When Ba0.5Sr0.5TiO3 (alloy, Pm-3m) is measured, the optical gap is 3.96 eV (film). Within PBE0, BaSrTi2O6 (barium strontium titanium oxide) in No. 123 is found to have a calculated band gap of 4.0 eV.
As measured, Sc6RhTe2 (P-62m) has a band gap of 0 eV (a metal, no gap). Within PBEsol, Sc6RhTe2 (scandium rhodium telluride) in No. 189 is found to have a calculated band gap of 0.0 eV.
SiGe5N8 in No. 6 was studied in HSE06, where its calculated band gap equals 4.1 eV.
Within LDA, Pb6SnSe7 (lead tin selenide) in No. 139 (-2% uniaxial strain along [001]) (remark: doubtful: the gap is so narrow that the bands may be crossed or inverted) is found to have a calculated band gap of 0.1 eV.
In experiments on ZrS2 (C6, P-3m1), the band gap is 1.68 eV (indirect). Within PBE, ZrS2 in Pca21 is found to have a calculated band gap of 0.8 eV.
Experiment gives LiNbO3 (R3c) a band gap of 4.09 eV (UV absorption edge). LiNbO3 in R3c was studied in PBE, where its calculated band gap equals 3.5 eV.
NbWSe3Te in No. 156 (+3% biaxial strain in the (0001) plane, other dimensions held) was studied in r2SCAN+rVV10, where its calculated band gap equals 0.0 eV.
Ge2Si in No. 12 (+1% biaxial strain in the (001) plane) was studied in GW (G₀W₀@PBEsol), where its calculated band gap equals 0.7 eV.
Sc3InGa2N6 (scandium indium gallium nitride) in No. 156 (-3.6% biaxial strain in the (0001) plane) was studied in LDA, where its calculated band gap equals 0.6 eV.
Ge2ZrTiO6 in No. 25 was studied in PBE0, where its calculated band gap equals 3.2 eV.
Within HSE06@PBE, Sr2PbMgNb2O9 in No. 164 is found to have a calculated band gap of 4.8 eV.
Within PBEsol, Ti6CN5 in P2/m (+2.4% biaxial strain in the (001) plane, other dimensions held) is found to have a calculated band gap of 0.0 eV.
GaAlAsP in No. 24 was studied in HSE06, where its calculated band gap equals 2.2 eV.
Measurements on SiC (4H) find a band gap of 3.2 eV (approximate value). Within PBE, SiC in P-6m2 is found to have a calculated band gap of 0.6 eV.
In experiments on MoO3 (orthorhombic layered, Pnma), the band gap is 3.0 eV. MoO3-II in No. 11 was studied in PBE0@PBE, where its calculated band gap equals 4.0 eV.
FeMn3Zn4 in P4/mmm was studied in PBEsol, where its calculated band gap equals 0.0 eV.
A sheet of WMoSe4 (+1.6% uniaxial strain along a shortest lattice vector) was studied in LDA, where its calculated band gap equals 1.5 eV.
RbAlO2 (rubidium aluminum oxide) in No. 227 (+2.4% biaxial strain in the (001) plane) was studied in GW (G₀W₀@PBE), where its calculated band gap equals 5.6 eV.
WMo3Se8 in P-6m2 (-0.5% uniaxial strain along [1-100]) was studied in rev-vdW-DF2, where its calculated band gap equals 0.9 eV.
A sheet of SnS was studied in PBEsol, where its calculated band gap equals 1.2 eV.
Ge5C7 in Cm (-1.5% biaxial strain in the (010) plane) was studied in r2SCAN, where its calculated band gap equals 0.0 eV.
Ag2NiSn in F-43m (-1.5% uniaxial strain along [001], other dimensions held) was studied in PBE, where its calculated band gap equals 0.0 eV.
WC-type TaC in P-6m2 was studied in PBEsol, where its calculated band gap equals 0.0 eV.
Measurements on unstrained AgInO2 (R-3m) find a band gap of 2.0 eV. Within HSE06+D4, delafossite AgInO2 in No. 166 (-3.6% biaxial strain in the (10-10) plane) is found to have a calculated band gap of 1.8 eV.